beta-Ba2TiO4, rubidium incorporated on the barium sublattice (6-fold site), 1 of 8 replaced by PBEsol → a 6.098 Å, b 7.670 Å, unit-cell parameter c 11.84 Å, doped-site bond distance d_avg, averaged over the 6 nearest neighbours 2.942 Å, change in average atomic volume 1.157 %
α-PbO (P4/nmm), iridium incorporated on the lead sublattice, 1 of 16 replaced by r²SCAN (remark: doubtful: differences from other cells or methods may come from unequal k-meshes, smearings or other settings) → largest on-site spin moment 0.632 μ_B
In4NP3 (Amm2), germanium incorporated on the indium sublattice (next to 4 P), 1 of 16 replaced by HSE06 (remark: doubtful: it includes the strain energy of another functional's geometry) → substitutional energy -0.2 eV
ordered MgAl0.5In1.5Te4 (C2) by r²SCAN → average volume per atom 35 Å³ per atom
EuPdP (P63/mmc) by HSE06 → magnetic moment per atom 2.3 Bohr magnetons per atom
(100) CeOsSi3 surface (I4mm), 8.3 Å thick layer by r2SCAN+rVV10 → work function φ 4.3 eV
Sr2Pd3AuGa4 (P-4m2), In substituting for Ga (site 1 of 3), 1 in 16 by r²SCAN → a 4.497 Å, unit-cell parameter c 10.15 Å, doped-site bond distance d_avg, averaged over the 4 nearest neighbours 2.693 Å, change in average atomic volume 0.972 %
VMn2Al5 (I4/mmm) by PBEsol → a 3.815 Å, unit-cell parameter c 14.95 Å
Pd2Te3 (R-3) by MACE-MPA-0 (machine-learned potential) → heat of formation -0.4 eV per atom
ordered In0.5Ga0.5As (P-4m2) by mBEEF (remark: doubtful: it includes the strain energy of another functional's geometry) → heat of formation -0.4 eV per atom
MnNi3S4 (P-43m), antimony incorporated on the manganese sublattice, 1 of 4 replaced by PET-OMat-S (machine-learned potential) → substitutional energy 4.5 eV
Y4RuIr2 (R-3m), neutral hydrogen interstitial, 28-atom supercell, referenced to the pure elements by PBEsol → formation energy E_f -0.7 eV
Hf2Ta3Nb2C7 (I4mm), N substituting for C (site 6 of 7), 14.3% N by r2SCAN+SOC → DOS near EF (about ±0.4 eV) 0.286 states/eV per atom
K4AuCuAs2 (C2/m), neutral Cu interstitial, 32-atom cell, from the pure elements by PET-OMAD-S (machine-learned potential) → formation energy E_f 1.8 eV
CdP2 (Pna21), Mg substituting for Cd, 1 in 8 by M05 → calculated maximum gap around the Fermi energy 2.767 eV, calculated energy of the lowest unoccupied state relative to the highest occupied state 2.767 eV [lab value: undoped CdP2 (P43212): band gap = 2.06 eV (single crystal, 300 K)]
(11-20) AgInSe2 surface (R3m), 8.6 Å thick layer by vdW-DF-C09 → CBM depth below vacuum 4.7 eV